First-principles data

We ran BEEF-vdW on La2Sc3LuO9 (P3m1, no. 156) and found that its calculated Eg is 3.34 eV.
When ZrRhAl5 (P4/mmm, no. 123) is calculated with DFT (LDA), the calculated Eg is 0.00 eV.
We ran DFT-HSE06 on CuAl2S3I (Cm, no. 8) (uniaxially strained by +1.5% along [100]) and found that its calculated Eg is 2.80 eV.
We ran DFT-HSE06 on GdPd2Ga3 (P6/mmm) and found that its calculated Eg is 0.00 eV.
We ran PBEsol+SOC on HfMn2Cu (P4/mmm, no. 123) and found that its calculated Eg is 0.00 eV.
When HfAuZn4 (P6/mmm, no. 191) is calculated with DFT-HSE06, the calculated Eg is 0.00 eV.
When Nb3Si5C8 (P3m1, no. 156) (at 8 GPa) is calculated with DFT-r2SCAN, the calculated Eg is 0.00 eV.
We ran DFT-PBEsol on BeCdHgSe3 (P3m1, no. 156) (in the unit cell of BeCdHgS3) and found that its calculated Eg is 0.51 eV.
We ran HSE06+D3 on C2ZnN2 (I-42d, no. 122) and found that its calculated Eg is 7.25 eV.
When NaCl (R3m) (+3% biaxial strain in the (11-20) plane, other dimensions held) is calculated with DFT-HSE06, the calculated Eg is 6.11 eV. Measurements on unstrained NaCl (Fm-3m) find a band gap of 8.77 eV (direct).
We ran M08-SO on Be2Zn3S4Te (R3m) and found that its calculated Eg is 4.15 eV.
We ran HISS on Nb5Se4 (I4/m, no. 87) and found that its calculated Eg is 0.00 eV. Measurements on it find a band gap of 0 eV (a metal, no gap).
We ran DFT-PBEsol on HNiOF (R3m, no. 160) (tetrahedral spin order) (remark: doubtful) and found that its calculated Eg is 1.24 eV.
When TaSe2 (Fmm2, no. 42) is calculated with rVV10, the calculated Eg is 0.00 eV. In the lab, TaSe2 (2H, P63/mmc) shows a band gap of 0 eV (a metal, no gap).
When CdHg3Zn4Se8 (P3m1, no. 156) (in the unit cell of CdHg3Zn4S8) is calculated with r2SCANh, the calculated Eg is 0.96 eV.
We ran MS2 on Cu3AsS4 (P-43m) (-2.4% biaxial strain in the (001) plane) and found that its calculated Eg is 0.00 eV. When unstrained Cu3AsS4 (Pmn21) is measured, the band gap is 1.24 eV.
We ran DFT-HSE06 on VRh7 (P-6m2) and found that its calculated Eg is 0.00 eV.
We ran DFT-HSE06 on C4H24Cl2N8NiO8Se4 (P-1, no. 2) (in the unit cell of C4H24Cl2N8NiO8S4) and found that its calculated Eg is 4.02 eV.
When CF5NS2 (P-1, no. 2) (+2% equibiaxial strain in (100)) is calculated with r2SCAN0, the calculated Eg is 5.72 eV.
When Rh2Pd7 (Fmmm, no. 69) is calculated with DFT-HSE06, the calculated Eg is 0.00 eV.
We ran DFT (LDA) on Cd5BeS3Te3 (Cm, no. 8) (-3.6% equibiaxial strain in (001)) and found that its calculated Eg is 0.45 eV.
We ran rev-vdW-DF2 on CdGe2ZnO4 (Imm2) (on the lattice of CdSn2ZnO4) and found that its calculated Eg is 0.93 eV.
When RuZrNbN2 (R3m, no. 160) (uniaxially strained by -2% along [0001]) is calculated with DFT-PBEsol, the calculated Eg is 0.00 eV.
We ran M06-2X on C6H8Br2N2Ni (P2/c, no. 13) (in the unit cell of C6H8Cl2N2Ni) and found that its calculated Eg is 7.14 eV.
We ran GW (G0W0 from r2SCAN) on gamma-InSe and found that its calculated Eg is 1.42 eV. In the lab, it shows a band gap of 1.25 eV (γ, single crystal, 298 K, PL peak energy, exfoliated multilayer flake about 20 nm thick, photoluminescence).
We ran rVV10 on ordered SnS1.75Te0.25 (P3m1, no. 156) (in the unit cell of W4S7Te) (remark: doubtful: the cells may differ in a second way, such as a distortion that only some of them made, so their differences needn't come from the stated change) and found that its calculated Eg is 0.00 eV.
When BeZn3SeTe3 (Amm2) is calculated with DFT-HSE06, the calculated Eg is 2.08 eV.
We ran DD-RSH-CAM on chalcopyrite AgAlSe2 (I-42d, no. 122) (-0.5% equibiaxial strain in (001)) and found that its calculated Eg is 2.69 eV. As measured, unstrained AgAlSe2 (I-42d) has a band gap of 2.55 eV.
We ran DFT-PBEsol on Fe3C (P6_322, no. 182) (-1.5% equibiaxial strain in (0001)) and found that its calculated Eg is 0.00 eV. In the lab, unstrained Fe3C (Pnma) shows a band gap of 0 eV (a metal, no gap).
We ran r2SCAN+D3(BJ) on C2H6Cl5SeTa (Cmc2_1, no. 36) (at 0.5 GPa) and found that its calculated Eg is 2.47 eV.
When Ni2Se3 (R-3, no. 148) (-1% equibiaxial strain in (0001)) is calculated with optB86b-vdW, the calculated Eg is 0.00 eV.
We ran evGW0@r2SCAN on GeI3 (R-3, no. 148) and found that its calculated Eg is 4.18 eV.